DFT results

crystal & symmetry & case & functional & remark & result & experimental value \\
\hline
Al3PAs2 & P3m1 & - & GFN1-xTB (tight binding) & - & elastic constant C44 26.38 GPa & - \\
beta-gallium nitride & - & - & rev-vdW-DF2 & without LO-TO splitting & highest zone-center phonon 528 cm-1 & highest zone-centre phonon = 552 cm⁻¹ \\
BiP & R3m & - & PBE+D3(BJ) & doubtful: the gap is so narrow that the bands may be crossed or inverted & calculated band gap 0.1 eV & - \\
Ni & I4/mmm & - & PET-OMat-S (machine-learned potential) & - & bulk modulus 207 GPa & Ni (Fm-3m): bulk modulus = 186 GPa (isothermal) \\
ordered W0.5Mo0.5SSe & Pm & +3% (001) biaxial strain, out-of-plane dimension fixed & HSE06@PBE & - & calculated smallest direct gap 1.296 eV & W0.5Mo0.5SSe (alloy, P63/mmc): optical gap = 1.74 eV (nanostructure, UV-Vis absorbance) \\
Ca2Si3C & R32 & uniaxially strained by +2.4% along [1-100] & DFT-PBEsol & - & density of states within about 0.4 eV of the Fermi level 0.312 states/eV per atom & - \\
AsGaAl2N4 & Pm & - & MACE-MPA-0 (machine-learned potential) & - & volume 12 Å³/atom & - \\
TiWO5 & Pmn21 & - & PET-OMat-S (machine-learned potential) & - & bulk modulus 158 GPa & - \\
InGaNAs & P3m1 & (0001) in-plane biaxial strain of +1.6% & DFT-PBEsol & - & volume 19 Å³/atom & - \\
copper & - & pressure: 5 GPa & DFT-PBEsol & - & lattice constant a 3.533 Å; density 9.572 g/cm³; mean distance to the nearest neighbour 2.498 Å; shortest distance from Cu to its first shell of neighbours 2.498 Å; longest distance from Cu to its first shell of neighbours 2.498 Å; change in volume -2.767 % & Cu (fc cubic, Fm-3m) at ambient pressure: density = 8.96 g/cm³ (293 K); Cu (fcc, Fm-3m) at ambient pressure: a = 3.61 Å (298 K) \\
ordered In0.5Ga0.5S0.25Se0.75 & P3m1 & uniaxially strained by -3% along [11-20] & PBEsol+D3 & - & energy relative to the unstrained cell 5.284 meV/atom; uniaxial stress, positive in tension -2.285 GPa & - \\
ordered Hf0.25Ti0.75Si & Pm & ordering with Pm symmetry, 30% of pairs unlike & DFT-PBEsol & - & lattice constant a 6.559 Å; lattice constant b 3.655 Å; lattice constant c 10.06 Å; density 5.982 g/cm³; mean distance to the nearest neighbour 2.488 Å; β of the conventional cell 90.06 ° & - \\
WVC2 & Pmm2 & (100) in-plane biaxial strain of -1.5% & DFT-PBE & - & density of states within about 0.2 eV of the Fermi level 0.720 states/eV per atom; mean Fermi velocity 3.072 10⁵ m/s; energy relative to the unstrained cell 9.924 meV/atom; mean in-plane stress, positive in tension -10.81 GPa & - \\
ordered ZnSn0.5Ge0.5N2 & Pc & (010) in-plane biaxial strain of -1.5% & HSE03 & - & calculated smallest direct gap 1.754 eV & - \\
Ca4Cr6WO16 & C2 & - & PBE+U & - & magnetic moment 0.0 μB/atom & - \\
ordered Ge0.5Si0.5C & P-6m2 & - & DFT-r2SCAN & doubtful: it includes the strain energy of another functional's geometry & formation energy 0.5 eV/atom & - \\